Computed values

r2SCAN gives CsTa₆W₃Si₁₈N₃₆ in P6̄m2 (remark: the magnetic order is undecided) a max. atomic moment of 0.22 μB, a magnetisation μ_0M of 0.01 T and an absolute DOS spin polarization at E_F of 48 %.

r2SCAN+U predicts that ZnIn₃V₄O₁₆ in P2/m has a max. atomic moment of 0.10 μB, a magnetisation μ_0M of 0.04 T and an absolute DOS spin polarization at E_F of 95 %.

r2SCAN+U gives Mg₃W₄O₁₆ in P1̄ (remark: the magnetic order is undecided) a max. atomic moment of 0.53 μB, a magnetisation μ_0M of 0.04 T and a min(E_non-FM) − E_FM of 0.0 meV per magnetic atom.

r2SCAN+rVV10 gives Li4Hg29Mn2Se32 in Cmm2 (remark: the magnetic order is undecided) a max. atomic moment of 4.28 μB.

r2SCAN+U gives Mg₂HfV₂O₆ in Pnma a max. atomic moment of 2.12 μB, a magnetisation μ_0M of 0.00 T and a min(E_non-FM) − E_FM of -188.9 meV per magnetic atom.

r2SCAN gives Mg₃Hf₄NbN₈ in P4̄m2 (remark: the magnetic order is undecided) a max. atomic moment of 0.13 μB, a magnetisation μ_0M of 0.00 T, an absolute DOS spin polarization at E_F of 0.00 % and a min(E_non-FM) − E_FM of -1 meV per magnetic atom.

r2SCAN+rVV10 gives GdSb₈(BF₃)₂(BF₄)₅F₃₈ in Cm (remark: the magnetic order is undecided) a max. atomic moment of 6.87 μB, a magnetisation μ_0M of 0.08 T and a min(E_non-FM) − E_FM of 0.0 meV per magnetic atom.

r2SCAN+rVV10 gives ScTiSb in I4/mmm a max. atomic moment of 0.77 μB, a magnetisation μ_0M of 0.00 T, an absolute DOS spin polarization at E_F of 0.00 % and a min(E_non-FM) − E_FM of -17 meV per magnetic atom.

Experiment gives NaMnAs (P4/nmm) an ordered moment of 4 μB (tetragonal Cu2Sb-type, powder, for Mn, neutron diffraction). r2SCAN predicts that NaMnAs in P4/nmm has a max. atomic moment of 3.96 μB, a magnetisation μ_0M of 0.00 T and a min(E_non-FM) − E_FM of -461 meV per magnetic atom.

r2SCAN gives CsZr6C4Bi3 in R-3m (remark: the magnetic order is undecided) a max. atomic moment of 0.08 μB, a magnetisation μ_0M of 0.04 T and an absolute DOS spin polarization at E_F of 2 %.

r2SCAN gives Sc₁₀RuRhPd₆CuHg in P4/nmm a max. atomic moment of 0.41 μB, a magnetisation μ_0M of 0.02 T, an absolute DOS spin polarization at E_F of 2 % and a min(E_non-FM) − E_FM of 8 meV per magnetic atom.

r2SCAN+U gives MgFe₅V₆O₂₄ in P1 (remark: the magnetic order is undecided) a max. atomic moment of 3.97 μB and a min(E_non-FM) − E_FM of -6 meV per magnetic atom.

r2SCAN+rVV10 predicts that TaS₃ in P2₁/m has a max. atomic moment of 0.28 μB, a magnetisation μ_0M of 0.00 T and a min(E_non-FM) − E_FM of -39 meV per magnetic atom.

r2SCAN gives ZrFe6Sn6 in P6/mmm a max. atomic moment of 2.71 μB, a magnetisation μ_0M of 0.00 T, an absolute DOS spin polarization at E_F of 0.00 % and a min(E_non-FM) − E_FM of -7.8 meV per magnetic atom.

r2SCAN gives CrHf₂N₄ in Pbam a max. atomic moment of 1.92 μB, a magnetisation μ_0M of 0.31 T, an absolute DOS spin polarization at E_F of 100 % and a min(E_non-FM) − E_FM of 80 meV per magnetic atom.

r2SCAN predicts that Mn₃PdGe₄ in R3 (remark: the magnetic order is undecided) has a max. atomic moment of 3.25 μB, a magnetisation μ_0M of 0.00 T, an absolute DOS spin polarization at E_F of 0.00 % and a min(E_non-FM) − E_FM of -3.6 meV per magnetic atom.

r2SCAN+U gives Ba2CuIrO6 in I4/m a max. atomic moment of 1.10 μB, a magnetisation μ_0M of 0.00 T and a min(E_non-FM) − E_FM of -14 meV per magnetic atom.

r2SCAN+rVV10 gives GaCrSe₃ in R3m (remark: the magnetic order is undecided) a max. atomic moment of 2.94 μB, a magnetisation μ_0M of 0.31 T and a min(E_non-FM) − E_FM of 0.0 meV per magnetic atom.

r2SCAN predicts that KNa₁₁Rh₆F₃₆ in P3 (remark: the magnetic order is undecided) has a max. atomic moment of 0.58 μB, a magnetisation μ_0M of 0.00 T and a min(E_non-FM) − E_FM of -1 meV per magnetic atom.

HSE06 gives TlCu₉MgMnSb₄S₁₃ in C2 a max. atomic moment of 4.23 μB and a magnetisation μ_0M of 0.10 T.

r2SCAN+D4 gives Ra6SbAs2 in C2/m a max. atomic moment of 0.02 μB.

r2SCAN+U gives Rb₇Mo₃O₁₃ in P1̄ (remark: the magnetic order is undecided) a max. atomic moment of 0.93 μB, a magnetisation μ_0M of 0.02 T and a min(E_non-FM) − E_FM of 0.0 meV per magnetic atom.

r2SCAN predicts that Sr3Mn2O8 in R-3m has a max. atomic moment of 1.44 μB, a magnetisation μ_0M of 0.00 T and a min(E_non-FM) − E_FM of -6 meV per magnetic atom.

r2SCAN predicts that LaMnBi2 in P4/nmm (remark: the magnetic order is undecided) has a max. atomic moment of 4.27 μB, a magnetisation μ_0M of 0.00 T, an absolute DOS spin polarization at E_F of 0.00 % and a min(E_non-FM) − E_FM of -1 meV per magnetic atom.